First-principles data

trigonal MgCdZn₄Te₆ in No. 156 by PBEsol → calculated minimum vertical band gap 0.946 eV
triclinic Mo₃WO₁₂ in No. 1, -1.5% biaxial strain in the (001) plane by AM05 → calculated minimum vertical band gap 1.813 eV
monoclinic ScNbO₄ in No. 15 by PBEsol → calculated minimum vertical band gap 3.394 eV [lab value: ScNbO4 (P2/c): optical gap 4.8 eV (from a fit with excitons, not a Tauc plot, at room temperature, by diffuse reflectance, on a powder)]
Sb4Te4SeS in P2/m by r2SCAN → calculated minimum vertical band gap 0.236 eV